With DFT (PBE), we obtain for WP (P-6m2) (remark: without LO-TO splitting) a highest zone-center phonon frequency of 394 cm-1.
Calculations on α-titanium (+5.4% [0001]/[1-100] shear strain) with GFN1-xTB (tight binding) (remark: without LO-TO splitting) yield a highest zone-center phonon frequency of 305 cm-1.
Calculations on SiGe (#51) (+3% isotropic strain within the (010) plane) with MACE-MPA-0 (machine-learned potential) (remark: without LO-TO splitting) yield a highest zone-center phonon frequency of 375 cm-1. Experiment gives Si0.5Ge0.5 (diamond-type random alloy, Fd-3m) a highest zone-centre phonon of 490 cm⁻¹ (film, 300 K, Raman scattering).
Calculations on Fe4CoPdNi2 (#38) with PET-OMat-S (machine-learned potential) (remark: without LO-TO splitting) yield a highest zone-center phonon frequency of 279 cm-1.
Calculations on Ga3AlN4 (#156) (+3% isotropic strain within the (0001) plane) with GFN1-xTB (tight binding) (remark: without LO-TO splitting) yield a highest zone-center phonon frequency of 510 cm-1.
With DFT (PBEsol), we obtain for ScI3O9 (P63) (remark: without LO-TO splitting) a highest zone-center phonon frequency of 812 cm-1.
Calculations on cadmoselite (cadmium selenide) (+0.5% strain applied along the [0001] axis) with DFT (PBE) (remark: without LO-TO splitting) yield a highest zone-center phonon frequency of 173 cm-1.
Calculations on Ca2TiSnO6 (#123) with SevenNet-l3i5 (machine-learned potential) (remark: without LO-TO splitting) yield a highest zone-center phonon frequency of 788 cm-1.
With r2SCAN+D3(BJ)-ATM, we obtain for 2H-WSe2 (P63/mmc) (-3.6% biaxial strain in the (0001) plane) (remark: without LO-TO splitting) a highest zone-center phonon frequency of 319 cm-1. In the lab, unstrained WSe2 (P63/mmc) shows a highest zone-centre phonon of 310 cm⁻¹ (resonant Raman scattering).
With MACE-MPA-0 (machine-learned potential), we obtain for WCo3PtFe3 (P-4m2) (remark: without LO-TO splitting) a highest zone-center phonon frequency of 218 cm-1.
Calculations on BaTiO3 (Pm-3m) (on the lattice of PbTiO3) with DFT (PBE) (remark: without LO-TO splitting) yield a highest zone-center phonon frequency of 482 cm-1. In experiments on unstrained BaTiO3 (P4mm), the highest zone-centre phonon is 519 cm⁻¹ (polycrystal, Raman).
With PET-OMAD-S (machine-learned potential), we obtain for Ti4Fe2O (C2/m) (remark: without LO-TO splitting) a highest zone-center phonon frequency of 620 cm-1.